{"formula": "Cd4Te3Se", "sg": "Cm", "xc": "PET-OMAD-S (machine-learned potential)", "bulk elastic modulus [GPa]": 42}
{"formula": "TaWAl6", "sg": "Cmmm", "xc": "GGA-PBEsol", "bulk elastic modulus [GPa]": 146}
{"formula": "ZrSiS (zirconium silicon sulfide)", "sg": "P4/nmm", "xc": "GGA-PBEsol", "bulk elastic modulus [GPa]": 141, "measured": "bulk modulus = 141 GPa (tetragonal PbFCl-type, high-pressure synchrotron XRD)"}
{"formula": "TiWN", "sg": "P3m1", "xc": "MACE-MPA-0 (machine-learned potential)", "bulk elastic modulus [GPa]": 193}
{"formula": "anti-CdCl2-type Cs2O", "sg": "R-3m", "case": "at 3 GPa", "xc": "PET-OMAD-S (machine-learned potential)", "bulk elastic modulus [GPa]": 27}
{"formula": "Mg2PI", "sg": "R-3m", "xc": "GGA-PBEsol", "bulk elastic modulus [GPa]": 48}
{"formula": "CdTe (cadmium(II) telluride)", "xc": "GGA-PBEsol", "bulk elastic modulus [GPa]": 42, "measured": "bulk modulus = 44.5 GPa (zincblende)"}
{"formula": "ZrNbCN", "sg": "I41md", "xc": "PET-OMat-S (machine-learned potential)", "bulk elastic modulus [GPa]": 256}
{"formula": "B2 AlNi", "sg": "Pm-3m", "xc": "PET-OMAD-S (machine-learned potential)", "bulk elastic modulus [GPa]": 156, "measured": "bulk modulus = 158 GPa"}
{"formula": "hcp lutecium", "xc": "GGA-PBEsol", "bulk elastic modulus [GPa]": 51, "measured": "bulk modulus = 47.6 GPa (hcp)"}
{"formula": "Ga2AlN3", "sg": "I-4m2", "case": "-1% biaxial strain in the (001) plane", "xc": "GGA-PBEsol", "bulk elastic modulus [GPa]": 201}
{"formula": "Na4Br3Cl", "sg": "Pm-3m", "xc": "PET-OMAD-S (machine-learned potential)", "bulk elastic modulus [GPa]": 22}
{"formula": "AlN (aluminium nitride)", "case": "+2% biaxial strain in the (0001) plane", "xc": "GGA-PBEsol", "bulk elastic modulus [GPa]": 179, "measured": "unstrained AlN (wurtzite, P63mc): bulk modulus = 207.9 GPa"}
{"formula": "LiF", "sg": "Fm-3m", "xc": "PET-OMAD-S (machine-learned potential)", "bulk elastic modulus [GPa]": 86, "measured": "bulk modulus = 67.1 GPa"}
{"formula": "RbF (rubidium fluoride)", "sg": "Fm-3m", "case": "on the lattice of CsF", "xc": "PET-OMAD-S (machine-learned potential)", "bulk elastic modulus [GPa]": 14, "measured": "unstrained RbF (Fm-3m): bulk modulus = 27.7 GPa"}
{"formula": "InAl2N3", "sg": "I-4m2", "xc": "GGA-PBEsol", "bulk elastic modulus [GPa]": 178}
{"formula": "beta-trilithium antimonide", "case": "-1.6% uniaxial strain along [110]", "xc": "GGA-PBEsol", "bulk elastic modulus [GPa]": 35}
{"formula": "YScAlN3", "sg": "P3m1", "case": "-3% biaxial strain in the (0001) plane", "xc": "GGA-PBEsol", "bulk elastic modulus [GPa]": 244}
{"formula": "GaB2N2P", "sg": "P3m1", "xc": "MACE-MPA-0 (machine-learned potential)", "bulk elastic modulus [GPa]": 183}
{"formula": "HfZr3C4", "sg": "Pm-3m", "xc": "PET-OMAD-S (machine-learned potential)", "bulk elastic modulus [GPa]": 226}
{"formula": "Mg4Ag4SbAs3", "sg": "P-43m", "xc": "PET-OMAD-S (machine-learned potential)", "bulk elastic modulus [GPa]": 69}
{"formula": "Au (gold)", "xc": "GGA-PBEsol", "bulk elastic modulus [GPa]": 175, "measured": "bulk modulus = 180 GPa (fcc)"}
{"formula": "Pb4Te3S", "sg": "Pm-3m", "xc": "GGA-PBEsol", "bulk elastic modulus [GPa]": 48}
{"formula": "rocksalt potassium iodide", "case": "at 4 GPa", "xc": "GGA-PBEsol", "bulk elastic modulus [GPa]": 30, "measured": "KI (rocksalt, Fm-3m) at ambient pressure: bulk modulus = 11.7 GPa (293 K)"}